{"formula": "Nb2V2CN3", "sg": "Pm", "xc": "PET-MAD-S 1.6 (machine-learned potential)", "lowest optical phonon at the zone centre (negative if imaginary) [cm⁻¹]": 138.4}
{"formula": "tetragonal TaPtRhZn", "sg": "I-4m2", "xc": "PBEsol+DMFT", "calculated band gap [eV]": 0.00}
{"formula": "rhombohedral IrPtNiSi₃", "sg": "R3m", "xc": "r2SCAN+rVV10", "formation energy [eV/atom]": -0.41}
{"formula": "tetragonal RuRh₃", "sg": "I4/mmm", "xc": "PET-MAD-S 1.6 (machine-learned potential)", "formation energy [eV/atom]": 0.05}
{"formula": "orthorhombic Ta₂Ti₂Ir₃Rh", "sg": "Fmmm", "case": "keeping the Ta₂Mn₂Ir₃Rh lattice", "xc": "AM05", "density of states within about 0.2 eV of the Fermi level [states/eV per atom]": 0.930}
{"formula": "Pb2Cd2S3Te", "sg": "Pm", "xc": "SevenNet-0 (machine-learned potential)", "shear modulus (Hill average) [GPa]": 6.90, "Young's modulus (Hill average) [GPa]": 19.28, "Poisson's ratio (Hill average)": 0.396, "longitudinal speed of sound in a polycrystal [km/s]": 2.663, "transverse speed of sound in a polycrystal [km/s]": 1.104, "elastic Debye temperature [K]": 117.6}
{"formula": "hexagonal HfAuAl", "sg": "P6₃/mmc", "xc": "r²SCAN", "volume [Å³/atom]": 17.9}
{"formula": "rhombohedral Mg₄ZnSe₅", "sg": "R3m", "case": "+3% [1-100] uniaxial strain, lateral dimensions fixed", "xc": "GGA-PBEsol", "lowest optical phonon at the zone centre (negative if imaginary) [cm⁻¹]": 32.18}
{"formula": "3R-WS2", "sg": "R3m", "case": "+3.6% shear strain between [11-20] and [1-100]", "expt.": "unstrained WS2 (P63/mmc): highest zone-centre phonon 438.3 cm⁻¹ (powder, 300 K, infrared reflectance)", "xc": "GFN1-xTB (tight binding)", "remark": "without LO-TO splitting", "highest zone-center phonon frequency [cm-1]": 445}
{"formula": "cubic barium hexafluorosilicate", "sg": "Fm-3m", "case": "+3% isotropic strain within the (001) plane", "xc": "GGA-PBEsol", "static dielectric constant": 5.9}
{"formula": "FrKBr2", "sg": "R-3m", "xc": "r²SCAN", "static dielectric constant": 5.3}
{"formula": "orthorhombic Ga₃Al₂AsSb₄", "sg": "Imm2", "xc": "r2SCAN+D4", "remark": "doubtful", "mean electron effective mass [m_e]": 0.06}
{"formula": "CdV2O4", "sg": "Fd-3m", "expt.": "CdV2O4 (I41/amd): ordered moment 1.19 μB (powder, for V)", "xc": "GGA-PBEsol", "remark": "not the ground state", "largest spin moment on one atom [μB]": 1.605}
{"formula": "MgHg3Se4", "sg": "P-43m", "xc": "TM", "calculated band gap [eV]": 0.16}
{"formula": "cubic ScTiNi₄", "sg": "F-43m", "xc": "r2SCAN+rVV10", "calculated band gap [eV]": 0.00}
{"formula": "tetragonal copper gallium diselenide", "sg": "I-42m", "xc": "r2SCAN+D4", "highest zone-centre vibration of the computed cell [cm⁻¹]": 323.3}